Calculated properties

rhombohedral Hf3MgNi8 (space group R3m); r2SCAN meta-GGA; mean Bader basin volume (Mg) 5.4 Å³; mean Bader basin volume (Hf) 13.9 Å³; mean Bader basin volume (Ni) 13.9 Å³
Mn4P3 (space group C2/m); r2SCAN meta-GGA; magnetic moment 0.00 μB/atom
hexagonal BO9Tb3W (space group P6_3); r2SCAN meta-GGA; shear modulus 67.3 GPa; Young's modulus 174 GPa; Poisson ratio 0.29; density 8.11 g/cm³; hydrostatic bulk modulus 141 GPa; universal anisotropy index 0.05
monoclinic CoO2 (space group C2/m); r²SCAN+U; electrons per atom (filled shells, Co 3d) 7.0; band centre from the Fermi level (filled shells, Co 3d) -3.58 eV; electrons per atom (filled shells, O 2p) 4.8; band centre from the Fermi level (filled shells, O 2p) -3.76 eV
trigonal In3O2Sr9 (space group P-3m1); r2SCAN meta-GGA; volume 31.6 Å³/atom
Pd2O2F3 (space group C2/c); r2SCAN meta-GGA; elastic constant (C46) -10.4 GPa
SrRuGe (space group P4/nmm); r²SCAN+rVV10; states at the Fermi level per eV per atom of its element (Sr 4d) 0.13; states at the Fermi level per eV per atom of its element (Ru 4d) 0.29; states at the Fermi level per eV per atom of its element (Ge 4s) 0.012; states at the Fermi level per eV per atom of its element (Ge 4p) 0.21
rhombohedral AlHf3Ru4 (space group R-3m); r2SCAN meta-GGA; shear modulus 103 GPa; Young's modulus 266 GPa; Poisson ratio 0.29; density 12.6 g/cm³; hydrostatic bulk modulus 213 GPa; universal anisotropy index 0.16
tetragonal Ir2MgTa2 (space group P4/mbm); r2SCAN meta-GGA; permittivity at 633 nm (ε1) 6.5; permittivity at 633 nm (ε2) 24
ZrPd14Au (space group P4/mmm); r2SCAN meta-GGA; states at the Fermi level per eV per atom of its element (Zr 4d) 0.14; states at the Fermi level per eV per atom of its element (Pd 4d) 1.11; states at the Fermi level per eV per atom of its element (Au 5d) 0.18
TiVMnCo (space group P4mm); r2SCAN meta-GGA; mean Bader charge (Ti) 1.25 e; mean Bader charge (V) 0.83 e; mean Bader charge (Mn) -0.95 e; mean Bader charge (Co) -1.12 e
orthorhombic Hf2PtRu (space group Cmcm); r2SCAN meta-GGA; unscreened plasma energy of free electrons 3.29 eV; least unscreened plasma energy over polarisations 1.75 eV; lowest plasmon 13.93 eV; sunlight absorbed by an opaque piece 46 %; daylight through a 10 nm film 22 %; width of hyperbolic range 0.00 eV
K2CO3 (space group P63/mmc); r2SCAN meta-GGA; volume 16.2 Å³/atom [experiment: K2CO3 (P21/c): volume 15.66 Å³/atom (diffraction)]
cubic LiPt2 (space group Fd-3m); r2SCAN meta-GGA; field gradient Vzz (Li) 0.00 ×10²¹ V/m²
C5H9DyN2O8 (space group C2221); r²SCAN+rVV10; mean Bader basin volume (N) 17.4 Å³; mean Bader basin volume (H) 4.6 Å³; mean Bader basin volume (Dy) 12.9 Å³; mean Bader basin volume (C) 6.4 Å³; mean Bader basin volume (O) 15.3 Å³
trigonal ordered Hg0.8Cd0.2S (space group P3m1); r²SCAN+rVV10; mean Bader charge (Hg) 0.60 e; mean Bader charge (Cd) 0.94 e; mean Bader charge (S) -0.66 e
YRh6In5 (space group Cmmm); r2SCAN meta-GGA; electrons per atom (filled shells, Y 4d) 2.1; band centre from the Fermi level (filled shells, Y 4d) -3.17 eV; electrons per atom (filled shells, Rh 4d) 8.5; band centre from the Fermi level (filled shells, Rh 4d) -2.51 eV; electrons per atom (filled shells, In 5s) 1.0; band centre from the Fermi level (filled shells, In 5s) -6.84 eV
monoclinic O6PuS (space group P2_1/c); r2SCAN meta-GGA; electron density of states mass 8.2 m_e; effective density of conduction states at 300 K 5.9e+20 per cm³; distance to the next conduction band of its spin 0.00 eV; distance to the conduction bottom of the other spin 0.28 eV; hole mass 20 m_e; hole density of states mass 10 m_e
hexagonal Ce2Si6Th (space group P6/mmm); r2SCAN meta-GGA; volume 20.2 Å³/atom
tetragonal In2LaPdRh (space group P4/nmm); r2SCAN meta-GGA; states at the Fermi level per eV per atom of its element (La 5d) 0.85; states at the Fermi level per eV per atom of its element (La 4f) 0.086; states at the Fermi level per eV per atom of its element (Pd 4d) 0.20; states at the Fermi level per eV per atom of its element (Rh 4d) 0.34; states at the Fermi level per eV per atom of its element (In 5s) 0.046; states at the Fermi level per eV per atom of its element (In 5p) 0.55
orthorhombic AgNiY2 (space group Amm2); r2SCAN meta-GGA; electrons per atom (filled shells, Y 4d) 2.1; band centre from the Fermi level (filled shells, Y 4d) -1.78 eV; electrons per atom (filled shells, Ni 3d) 8.9; band centre from the Fermi level (filled shells, Ni 3d) -1.61 eV; electrons per atom (filled shells, Ag 4d) 9.7; band centre from the Fermi level (filled shells, Ag 4d) -5.74 eV
perovskite NaO3W; r²SCAN+U (remark: metallic, and in good metals electrons carry most of the heat); bulk over shear modulus 2.00; longitudinal sound speed 7.05 km/s; transverse sound speed 3.86 km/s; mean sound speed 4.31 km/s; Debye temperature 564 K; minimum lattice thermal conductivity 1.6 W/(m K)
monoclinic HfOZr (space group P2_1/c); r2SCAN meta-GGA; electrons per atom (filled shells, Hf 5d) 2.7; band centre from the Fermi level (filled shells, Hf 5d) -2.30 eV; electrons per atom (filled shells, Zr 4d) 2.9; band centre from the Fermi level (filled shells, Zr 4d) -2.10 eV; electrons per atom (filled shells, O 2p) 4.8; band centre from the Fermi level (filled shells, O 2p) -7.20 eV
Rb2SbF5 (space group Cmcm); r2SCAN meta-GGA; electron density of states mass 1.8 m_e; effective density of conduction states at 300 K 6e+19 per cm³; distance to the next conduction band 0.24 eV; hole mass 12 m_e; hole density of states mass 12 m_e; effective density of valence states at 300 K 1e+21 per cm³
tetragonal ordered YPd2Ga0.5Al1.5 (space group P-4m2); r2SCAN meta-GGA; bulk modulus 116 GPa
Na6Be8O11 (space group P-1); r²SCAN with spin–orbit coupling; valence spin splitting 0.00 meV; valence spin splitting coefficient α 0.00 eV Å; conduction spin splitting 0.00 meV; conduction spin splitting coefficient α 0.00 eV Å
monoclinic CaO8Ti2W (space group C2/m); r2SCAN meta-GGA; electron effective mass 1.60 m_e
tetragonal ordered SrRh2Sn0.5Ge1.5 (space group P-4m2); r2SCAN meta-GGA; bulk modulus 113 GPa
trigonal F9NaPb2Rb3 (space group P-3m1); r2SCAN meta-GGA; nearest neighbours (Na–F) 2.26 Å; nearest neighbours (Pb–F) 2.26 Å; nearest neighbours (Rb–F) 3.04 Å
monoclinic ClCuHO (space group P2_1/c); r²SCAN+U+rVV10; electrons per atom (filled shells, Cu 3d) 9.2; band centre from the valence band top (filled shells, Cu 3d) -3.41 eV; electrons per atom (filled shells, O 2p) 5.1; band centre from the valence band top (filled shells, O 2p) -4.25 eV; electrons per atom (filled shells, H 1s) 0.3; band centre from the valence band top (filled shells, H 1s) -6.42 eV
orthorhombic AlB2Cr2 (space group Cmmm); r2SCAN meta-GGA; quadrupole coupling size (Al) 2.67 MHz; highest NQR line (Al) 0.776 MHz; field gradient Vzz (B) 0.41 ×10²¹ V/m²; field gradient's asymmetry (B) 0.47; quadrupole coupling size (B) 0.402 MHz; highest NQR line (B) 0.208 MHz
Y2Pd3CuGe4 (space group P-4m2); r2SCAN meta-GGA; formation energy -0.72 eV/atom